Computed values

Cd$_{2}$Pb$_{2}$STe$_{3}$ (P3m1); DFT (LDA) (remark: doubtful); orientationally averaged effective hole mass (harmonic average) 0.466 m0
Pb$_{3}$SnSTe$_{3}$ (R3m), +1% uniaxial strain along [0001]; DFT-r2SCAN; lowest optical-branch frequency at the BZ center (negative for an imaginary mode) 25.27 cm-1
LaCoCu$_{2}$ (R3m); DFT-r2SCAN; lowest optical-branch frequency at the BZ center (negative for an imaginary mode) 61.61 cm-1
HgZn4Se2Te3 (R3m), +1.2% uniaxial strain along [11-20]; DFT-r2SCAN; lowest optical-branch frequency at the BZ center (negative for an imaginary mode) 18.35 cm-1
CaMg$_{2}$Sb$_{2}$ (P$\bar{3}$m1); DFT-PBEsol (remark: without LO-TO splitting); ω$_{max}$(Γ) 244 cm-1
In$_{5}$PAs$_{2}$Sb$_{2}$ (Imm2), +1.2% shear strain between [100] and [001]; DFT-PBEsol (remark: without LO-TO splitting); ω$_{max}$(Γ) 305 cm-1
LaMg$_{6}$Al$_{2}$ (P4/mmm); DFT-r2SCAN; atomic volume 23 Å^3/atom
RuO2 (P42/mnm); DFT-r2SCAN; phonon-limited basal-plane resistivity at 300 K 30.32 uOhm cm; ρ$_{c}$ (phonon-limited, 300 K) 36.15 uOhm cm; e-ph coupling constant 0.633; electron MFP at 300 K 5.472 nm [measured: resistivity 28 μΩ cm (295 K), resistivity 36 μΩ cm (along c, 295 K, AC four-probe)]
CuMg$_{2}$AlS$_{4}$ (I$\bar{4}$); PET-OMAD-S (machine-learned potential); incompressibility 69 GPa
InGa$_{2}$Ge (Pmmm); optB88-vdW (remark: doubtful: the k-mesh, or the interpolation on it, may be too coarse); mean density of states in a window of roughly ±0.2 eV centred on E$_{F}$ 0.456 states/eV per atom; average Fermi velocity 8.771 10⁵ m/s
Cd2SnPbGe2P2As2 (P1), +0.8% biaxial strain in the (100) plane; r2SCAN-L; mean density of states in a window of roughly ±0.2 eV centred on E$_{F}$ 0.075 states/eV per atom
PdSe$_{2}$I$_{6}$ (P$\bar{1}$), at 4 GPa; r2SCAN+D3(BJ)-ATM; computed minimum direct band gap 0.579 eV
Al5N2P3 (R3m), -2.4% uniaxial strain along [11-20], other dimensions held; DFT-r2SCAN; mean NN distance 2.070 angstrom; shortest N–neighbor distance in the first coordination shell 1.888 angstrom; longest N bond length in the first coordination shell 2.132 angstrom
Sn$_{3}$GeS$_{2}$Se$_{6}$ (P3m1), +2.4% uniaxial strain along [1-100]; r2SCAN+D3(BJ)-ATM; strain energy 4.515 meV atom⁻¹; axial stress under uniaxial loading (tensile positive) 2.399 GPa
MgLu$_{3}$O (Pm$\bar{3}$m); DFT-PBEsol; ΔH$_{f}$ -1.2 eV per atom
ScNbMoGa (P4mm), +1% biaxial strain in the (110) plane; r2SCAN+rVV10; atomic volume 18 Å^3/atom
Ti$_{2}$SiGeO$_{8}$ (I$\bar{4}$m2); DFT-PBEsol; computed minimum direct band gap 2.831 eV
GeSiO4 (Cmmm), +1.6% biaxial strain in the (010) plane; MN12-SX; computed bandgap 4.8 eV
NbGaN$_{2}$ (P3m1); HISS+SOC; mean density of states in a window of roughly ±0.2 eV centred on E$_{F}$ 0.325 states/eV per atom; average Fermi velocity 4.241 10⁵ m/s
Ba$_{2}$SrLa$_{3}$Ca$_{6}$ (I4mm); DFT-HSE06; computed bandgap 0.0 eV
A15 V$_{3}$Ir (Pm$\bar{3}$n); DFT (LDA); atomic volume 13 Å^3/atom [measured: volume 13.70 Å³/atom (diffraction)]
SrCd$_{2}$SnSi (I4mm); DFT-r2SCAN; lowest optical-branch frequency at the BZ center (negative for an imaginary mode) -39.49 cm-1
BSe (boron monoselenide) (R$\bar{3}$m), -0.8% biaxial strain in the (0001) plane; PET-MAD-S 1.6+D3(BJ) (machine-learned potential) (remark: without LO-TO splitting); ω$_{max}$(Γ) 1014 cm-1
LiTiRhSn (F$\bar{4}$3m); DFT-r2SCAN; atomic volume 15 Å^3/atom
GaBiCl6 (P312); rVV10; ΔH$_{f}$ -1.2 eV per atom
2H-vanadium(IV) selenide; r2SCAN+rVV10; highest spin magnetic moment among all atomic sites 1.105 μB
CsNaS$_{2}$ (Imm2); DFT-r2SCAN; effective mass of electrons 0.67 m0
HgZn$_{3}$Se$_{2}$Te$_{2}$ (P3m1), +3% uniaxial strain along [11-20], other dimensions held; DFT-r2SCAN; strain energy 5.642 meV atom⁻¹; axial stress under uniaxial loading (tensile positive) 2.157 GPa
In5P4Sb (I-4m2); DFT-HSE06; computed minimum direct band gap 0.727 eV
PdSi$_{2}$ (Fm$\bar{3}$m); HSE12+SOC; lowest optical-branch frequency at the BZ center (negative for an imaginary mode) 255.4 cm-1
Zr$_{4}$PdPtSi$_{4}$ (C2/m); DFT-HSE06; mean density of states in a window of roughly ±0.4 eV centred on E$_{F}$ 0.432 states/eV per atom; mixing enthalpy with respect to Immm Zr$_{2}$PtSi$_{2}$ and Immm Zr$_{2}$PdSi$_{2}$ -1.636 meV atom⁻¹
Y$_{4}$TeSe$_{3}$At$_{4}$ (Cm); SCAN+rVV10; orientationally averaged effective hole mass (harmonic average) 0.508 m0